First-principles data

At the r²SCAN+rVV10 level, spinel Fe2O4Zn shows a second-order elastic constant C33 of 252 GPa, a second-order elastic constant C44 of 89.7 GPa and a second-order elastic constant C66 of 89.7 GPa. As measured, it has a C44 of 75.9 GPa (single crystal, 0 K, ultrasound velocity).
At the r²SCANh level, orthorhombic GdMnO3 shows a calculated bandgap of 1.35 eV. As measured, it has an optical gap of 1.2 eV (roughly, taken as an indirect gap, at an unstated temperature, from a Tauc plot of absorption, on a sol-gel sample).
According to r2SCAN, trigonal Se has a high-frequency relative permittivity of 8.18. Experiment gives Se (P3221) an electronic permittivity of 7 (gray (trigonal), in the basal plane, high frequency).
According to BEEF-vdW, AlBO4Pb [Pnma] has a second-order elastic constant C33 of 132 GPa, a second-order elastic constant C44 of 78.9 GPa and a second-order elastic constant C66 of 49.8 GPa.
According to revPBE, Au2Y [I4/mmm] has an average volume per atom of 21.7 Å3/atom.
According to r2SCAN, Al2MgO4 spinel has a longitudinal sound speed of 9.84 km/s, a transverse sound velocity of 5.48 km/s and a T_D of 848 K. In the lab, Al2MgO4 (Fd-3m) shows a longitudinal speed of sound of 9.95 km/s (spinel), a transverse speed of sound of 5.65 km/s (spinel) and a Debye temperature of 864 K (spinel, single crystal, 298 K, from elastic constants, natural, quenched, cation-disordered).
At the LAK level, stannite CoCu2S4Sn shows an E_f of -0.53 eV atom⁻¹.
At the PBE0 level, Hg7InS6Cl5 [P-1] shows a calculated E_g^dir of 3.26 eV.
According to HSE06, Lu2O3 [Ia-3] has a calculated bandgap of 5.32 eV. Measurements on it find a band gap of 5.5 eV.
At the LAK level, Ba2TiO4 [P21/c] shows a lattice parameter along the a axis of 6.224 Å, a b lattice parameter of 7.745 Å, a cell length c of 11.983 Å and a β angle of 117.54 °.
According to HSE06, chalcopyrite CuInSe2 [I-42d] (at the r²SCAN equilibrium geometry) has a calculated E_g^dir of 0.75 eV. Experimentally, it has a band gap of 1.02 eV (chalcopyrite, approximate).
At the LAK level, NaS2Yb [R-3m] shows an average volume per atom of 22.2 Å3/atom. Measurements on it find a volume of 21.68 Å³/atom (293 K, diffraction).
At the r2SCAN level, cubic GaP shows a highest Γ-point phonon frequency including LO-TO splitting of 398 1/cm and a ν_LO(Γ) of 398 1/cm. As measured, it has a zone-centre LO phonon of 403 cm⁻¹ (approximate, 430 nm particles with bulk-like spectrum, Raman scattering).
At the HSE06+D3 level, BiITe [P3m1] shows a static dielectric constant κ of 27.4.
At the HSEsol level, FeMo2O8Rb [P-3m1] shows an E_f of -2.00 eV atom⁻¹.
According to PBE, bromargyrite (AgBr) has an E_f of -0.32 eV atom⁻¹. In the lab, AgBr (Fm-3m) shows a formation enthalpy of -23.78 kcal/mol, or -0.5156 eV/atom (298.15 K).
According to BLYP, orthorhombic Ru2Si3 has a lattice parameter along the a axis of 11.353 Å, a b lattice parameter of 9.106 Å and a cell length c of 5.665 Å. Measurements on it find a = 10.991, b = 8.905, c = 5.495 Å (diffraction, on the paper's own axes).
According to AM05, eitelite C2MgNa2O6 has an isotropic modulus of rigidity of 34.7 GPa, a polycrystalline elastic modulus E of 87.5 GPa, a Poisson's ratio of a randomly oriented polycrystal of 0.263, a second-order elastic constant C11 of 164 GPa, a second-order elastic constant C12 of 42.4 GPa and a second-order elastic constant C13 of 22.3 GPa.
At the revPBE level, B3Ni4 [Pnma] shows an E_f of -0.27 eV atom⁻¹. In experiments on B3Ni4 (Pnma), the formation enthalpy is -179.1 kJ/mol (orthorhombic, 298 K).
According to revTPSS, Au [Fm-3m] has an average volume per atom of 17.0 Å3/atom. As measured, it has a volume of 16.96 Å³/atom (diffraction).
According to LC-ωPBE, Sr2ZnSn2OS6 [P-421m] (on the r2SCAN structure) has a calculated bandgap of 8.18 eV. Measurements on it find a band gap of 3.52 eV.
According to vdW-DF-cx, cerussite (PbCO3) [Pnma] has an E_f of -1.45 eV atom⁻¹. Experiment gives it a formation enthalpy of -699.2 kJ/mol (cerussite, 298.15 K).
At the SCAN level, Br2Ti [P-3m1] shows a m_spin(Ti) of 1.55 μ_B.
According to r²SCAN0, CaO4W [I4_1/a] (remark: without LO-TO splitting) has a highest optical phonon frequency at Γ of 967 1/cm. In the lab, it shows a highest zone-centre phonon of 912 cm⁻¹ (scheelite, quoted from earlier observation).